Computed values

| crystal | symmetry | case | functional | mean atomic volume [Å³ per atom] | experiment |
|---|---|---|---|---|---|
| CrSc2SiN4 | P-6m2 | - | PBE | 11.4 | - |
| NiCu2Sn | P-6m2 | - | PET-OMat-S (machine-learned potential) | 16.1 | NiCu2Sn (Fm-3m): volume = 13.26 Å³/atom (diffraction) |
| GaAlN2 | R3m | - | PBEsol+D3(BJ) | 11.0 | - |
| LiNbO3-type FeTiO3 | - | - | PBE | 10.4 | FeTiO3 (R-3): volume = 10.53 Å³/atom (diffraction) |
| tetragonal dicopper sulfide | - | - | r2SCAN+D4 | 14.3 | volume = 15.02 Å³/atom (diffraction) |
| AlGaSbAs | R3m | - | r2SCAN | 25.9 | - |
| Pb7SeTe6 | C2/m | biaxially strained by +0.8% in the (001) plane | GFN1-xTB (tight binding) | 29.6 | - |
| Mg6S4TeSe | P3 | biaxially strained by -3.6% in the (0001) plane | PBEsol | 23.7 | - |
| Ga2Al2P3As | Pm | pressure: 1 GPa | PBE | 21.5 | - |
| Al6ZnHg | P4/mmm | - | PBEsol | 16.8 | - |
| W3Mo | P2/m | -0.8% biaxial strain in the (100) plane | EAM (force field) | 15.7 | - |
| zinc-blende ZnS | - | -0.5% [110] uniaxial strain | PBE | 20.1 | unstrained ZnS (F-43m): volume = 19.09 Å³/atom (diffraction) |
| Cu3InO2 | R-3m | biaxially strained by +1.6% in the (0001) plane | PBEsol | 15.6 | - |
| WNbC2 | Pmm2 | - | PBEsol | 10.8 | - |
| CdNaC12 | P6/mmm | - | PBEsol | 12.9 | - |
| CSi7 | Pm | -4.5% [100] uniaxial strain | MACE-MPA-0 (machine-learned potential) | 17.2 | - |